Simulation summary

crystal; symmetry; system; measured; method; remark; computed band gap [eV]
Ca1 I1 O6 Rh1; P312, #149; -; -; r2SCAN; -; 2.05
Ge2 Mo1 Si2 W1; Cm, #8; -; -; HSE06; -; 0.00
InSnF5; Immm; -; -; DD-RSH-CAM; -; 4.86
B1 In1 Sb2; P-4m2, #115; uniaxially strained by -1.6% along [001]; -; LDA; -; 0.00
Cu4 Mg1 P2; P4_2/mnm, #136; ε_biax = -1.6% in the (001) plane; -; HSE06; -; 0.00
Be2 Ge2 P3 Sb1; C2, #5; -; -; r2SCAN; -; 0.64
Na1 Sc1 Te2; R3m, #160; -; Na1 Sc1 Te2 (R-3m): band gap 1.2 eV (powder, optical absorption); B1WC; -; 1.69
RbAlTe2; I4/mcm; -; -; HSE06; -; 2.61
Br1 Cl1 Hf1 Se2; P1, #1; -; -; HSE06+D3(BJ); -; 2.27
RbCdCl3; P63/mmc; -0.75% biaxial strain in the (10-10) plane; -; TASK; -; 5.68
3R-indium(II) selenide; -; -; band gap 1.26 eV (γ, single crystal, 300 K, direct); r²SCAN+D3(BJ); -; 0.82
Ga1 P1 W2; P4mm, #99; keeping the W2SiP lattice; -; HSEsol; -; 0.00
Au1 Ba2 P2 Pd1; P-6m2, #187; -; -; MS-PBEl; -; 0.00
Sn2 Te6 Ti1; C2/m, #12; -; -; HISS+SOC; -; 0.00
Al1 Mo1 Nb1 Rh1; P4mm, #99; -; -; HISS+SOC; -; 0.00
CaF2; Fm-3m; +0.75% uniaxial strain along [110]; unstrained CaF2 (Fm-3m): band gap 12.0 eV; CAM-B3LYP; -; 12.58
As1 Ga3 In1 N3; P3m1, #156; -; -; HISS; -; 0.00
C5 Si4 Ti1; Imm2, #44; -; -; AK13; -; 1.94
KNaMg2Sn4O10F2; C2/m; -; -; B3LYP; -; 3.82
Cu2InO4; I41/a; -; -; HSE06; -; 0.00
3R-tungsten(IV) sulfide; R3m, #160; under +3% shear between [1-100] and [11-20]; unstrained WS2 (3R, R3m): optical gap 2.07 eV; HSE06+D3(BJ); -; 1.56
SnGeSi; Imm2; -; -; AM05; doubtful: the gap is so narrow that the bands may be crossed or inverted; 0.03
As2 Ge1 O8 Sr1; C2/m, #12; -; -; HSE06; -; 4.98
Cr2 Mo1 N4 V1; P3m1, #156; ε_biax = +1.6% in the (0001) plane; -; HSE06; -; 0.00